Simulation summary

TaNb$_2$Sb$_3$ [Imm2, no. 44], at 1.5 GPa by r2SCAN -> theoretical band gap 0.00 eV
BaFeO$_3$ [Pm$\bar{3}$m, no. 221], (001) in-plane biaxial strain of -2.25% by PBEsol+SOC -> net magnetic moment 0.69 μB/atom; vs experimental value: unstrained BaFeO3 (cubic perovskite, Pm-3m): saturation moment per atom = 0.7 μB (powder, in a saturating field, magnetisation)